First-principles data

Mg3La4Co2 (P2/m), (110) surface, 6.6 Å film | HSE06 | workfunction: 2.69 eV
pyrite-type N₂Si(110) surface, 6.3-Å-thick slab | HSE06 | specific surface energy: 4.71 J/m²
cobalt ditelluride(100) surface (C2/m, no. 12), 9.6-Å-thick slab | HSE06 | density of electronic states g(E) within roughly 0.2 eV on either side of the Fermi level: 0.455 states/eV per atom
FrNa2AsS4 (I-42m), (100) surface, 10.8 Å film | SCAN+rVV10 | calculated bandgap energy: 2.39 eV
artroeite (AlF₃H₂O₂Pb), (010) slab, 11.6-Å-thick slab | PBEsol | specific surface energy: 0.54 J/m²
TiV2 (I4/mmm), (110) surface, 10.7 Å film | HSEsol (remark: doubtful: it includes the strain energy of another functional's geometry) | specific surface energy: 2.53 J/m²
Bi₂Nb₄Si, film, in (100) orientation,, about 10 Å thick, orientation given in the ordered crystal's axes, with vanadium in place of the outermost niobium | r2SCAN | density of electronic states g(E) within roughly 0.2 eV on either side of the Fermi level: 0.540 states/eV per atom | spin polarisation in the vicinity of the Fermi level: -16.72 % | largest local spin magnetic moment μ_spin: 1.519 μB
C₃Hf₂SiW₂ (P6₃/mmc, no. 194) | LAK | density of electronic states g(E) within roughly 0.4 eV on either side of the Fermi level: 0.329 states/eV per atom
Bi₂Cs₂La₂S (I4/mmm, no. 139) | r2SCAN | density of electronic states g(E) within roughly 0.4 eV on either side of the Fermi level: 0.395 states/eV per atom
AlIn₂Zr (I4/mmm, no. 139), silicon-on-aluminum substitution, 1-in-9 replacement | HSE06 | density of electronic states g(E) within roughly 0.4 eV on either side of the Fermi level: 0.235 states/eV per atom
FeGe₃Mn₂ (Cmmm, no. 65), neutral vacant germanium site (site 1 of 2), periodic cell with 36 atoms | HSE06 (remark: doubtful) | total spin moment ms of the cell: 51.07 μB
CrN₄V₂Zr (Pmmm, no. 47) | HSE06 | cell volume per atom: 10.0 Å³/atom
orthorhombic barium indate, aluminum-on-indium substitution (4-fold site), 1-in-8 replacement | r2SCAN | cell parameter a: 16.37 Å | b-axis length: 6.155 Å | lattice constant c: 5.981 Å | avg. dopant–NN distance (4 neighbors): 1.794 Å | relative change in volume per atom: -1.987 %
AgGa₂Se₄ (P-42m, no. 111), manganese-on-silver substitution, 1-in-4 replacement | HSE06 | density of electronic states g(E) within roughly 0.4 eV on either side of the Fermi level: 0.229 states/eV per atom | spin polarisation in the vicinity of the Fermi level: 58.68 % | total spin moment ms of the cell: 2.005 μB | largest local spin magnetic moment μ_spin: 4.521 μB
Sr3Cu2O5 (Immm), (010) surface, 7.8 Å film | r2SCAN | mean nearest-neighbour distance: 2.081 Å | geometric slab thickness excluding atomic radii: 6.348 Å | shortest interatomic distance: 1.867 Å
Ag₃GeSi₂Y₃ (P-62m, no. 189) | LAK | density of electronic states g(E) within roughly 0.4 eV on either side of the Fermi level: 0.153 states/eV per atom
NbO₈Ti₂V(100) surface (Imm2, no. 44), 9.8-Å-thick slab | PBEsol | density of electronic states g(E) within roughly 0.2 eV on either side of the Fermi level: 0.304 states/eV per atom | spin polarisation in the vicinity of the Fermi level: 71.07 % | largest local spin magnetic moment μ_spin: 1.602 μB
La2PoH4 (R-3m), neutral La vacancy, 49-atom cell, from the pure elements | r2SCAN+D3(BJ)-ATM | E_f: 7.60 eV
barium iron niobate (Fm-3m, no. 225), tantalum-on-niobium substitution, 1-in-4 replacement | r2SCAN (remark: not the ground state) | calculated max. energy gap near EF: 1.026 eV | calculated energy gap between occupied and unoccupied states: 1.026 eV
CHf₂Mg (R3m, no. 160) | PBEsol | formation energy from the elements: -0.50 eV atom⁻¹
CsCl-type ruthenium aluminide | PBEsol | cell parameter a: 2.976 Å; vs expt.: a = 2.992 Å (quoted from Fleischer et al.)
CoFeNi₃(110) surface (Cmcm, no. 63), 13.8-Å-thick slab | r2SCAN | calculated bandgap energy: 0.00 eV
ZrNbAlC (P-6m2), (11-20) surface, 6.3 Å film | LDA | density of electronic states g(E) within roughly 0.2 eV on either side of the Fermi level: 0.645 states/eV per atom
Al₃Pd (P2₁/m, no. 11), silicon-on-aluminum substitution (3-fold site), 1-in-36 replacement | vdW-DF2 | density of electronic states g(E) within roughly 0.4 eV on either side of the Fermi level: 0.286 states/eV per atom
tellurium(0001) surface (P3₁21, no. 152), 6.0-Å-thick slab | LDA | conduction band minimum below the vacuum level: 5.05 eV; vs expt.: Te (P3121): electron affinity 4.6 eV
Al₆As₅Sb (P-4m2, no. 115), phosphorus-on-arsenic substitution (site 3 of 3), 1-in-20 replacement | r2SCAN | substitution energy E_sub: -0.15 eV
TlMo2O2Cl7 (P-1), neutral Tl-on-Mo antisite (5-fold site), 24-atom cell | PBEsol+DMFT | largest paramagnetic-state d-shell local moment at long times: 0.860 μB | maximum short-time (τ = 0) d-shell moment: 1.738 μB
Mo2S3Te (Pmc21), sheet, 2 layers | r2SCAN+rVV10 (remark: doubtful) | conduction band minimum below the vacuum level: 5.64 eV
CS₅Ta₄ (C2/m, no. 12) | PET-OMAD-S (machine-learned potential) | formation energy from the elements: -1.06 eV atom⁻¹
Nb₄NiPt (P4mm, no. 99) | r2SCAN | K0: 198 GPa
BeCd₃S₂Te₂ (R3m, no. 160) | PBEsol | lowest zone-center optical phonon frequency (negative if imaginary): 23.28 cm-1
CsSe₃YZn (Cmcm, no. 63), antimony-on-selenium substitution (4-fold site), 1-in-18 replacement | r2SCAN | substitution energy E_sub: 3.15 eV